In4GeS3 (I4/mmm, no. 139), +2% uniaxial strain parallel to [100]
functional: PET-OMat-S (machine-learned potential)
remark: without LO-TO splitting
highest phonon wavenumber at q = 0 (without LO–TO splitting): 200 cm^-1

PtAu5 (Cmmm, no. 65), biaxially strained by -1.2% in the (100) plane
functional: r2SCAN
remark: without LO-TO splitting
highest phonon wavenumber at q = 0 (without LO–TO splitting): 156 cm^-1

BaSBr (Immm, no. 71)
functional: PET-OMAD-S+D3(BJ) (machine-learned potential)
remark: without LO-TO splitting
highest phonon wavenumber at q = 0 (without LO–TO splitting): 480 cm^-1

Zr2MoAu (Fm-3m)
functional: EAM (force field)
remark: without LO-TO splitting
highest phonon wavenumber at q = 0 (without LO–TO splitting): 183 cm^-1

In2Al2NP3 (Amm2, no. 38), constrained to the In2Al2NAs3 lattice
functional: HSE06
remark: without LO-TO splitting
highest phonon wavenumber at q = 0 (without LO–TO splitting): 537 cm^-1

YTeBr (Pmmn, no. 59), +2% biaxial strain parallel to (001), zero out-of-plane strain
functional: rVV10
remark: without LO-TO splitting
highest phonon wavenumber at q = 0 (without LO–TO splitting): 183 cm^-1

TiWAl (Cmcm)
functional: PET-OMat-S (machine-learned potential)
remark: without LO-TO splitting
highest phonon wavenumber at q = 0 (without LO–TO splitting): 351 cm^-1

Ag2InAlSe4 (I-4, no. 82)
functional: PBEsol
remark: without LO-TO splitting
highest phonon wavenumber at q = 0 (without LO–TO splitting): 339 cm^-1

RuCu3 (Cmmm)
functional: PET-MAD-S 1.6 (machine-learned potential)
remark: without LO-TO splitting
highest phonon wavenumber at q = 0 (without LO–TO splitting): 258 cm^-1

GeSi3C3Sn (Pm, no. 6)
functional: PET-OMAD-S (machine-learned potential)
remark: without LO-TO splitting
highest phonon wavenumber at q = 0 (without LO–TO splitting): 793 cm^-1

kesterite CZTS
functional: r2SCAN
remark: without LO-TO splitting
highest phonon wavenumber at q = 0 (without LO–TO splitting): 344 cm^-1
expt.: highest zone-centre phonon 352 cm⁻¹ (single crystal, polarised Raman scattering)

BaLu2ZnSe5 (I4/mcm, no. 140)
functional: PET-MAD-S 1.6 (machine-learned potential)
remark: without LO-TO splitting
highest phonon wavenumber at q = 0 (without LO–TO splitting): 281 cm^-1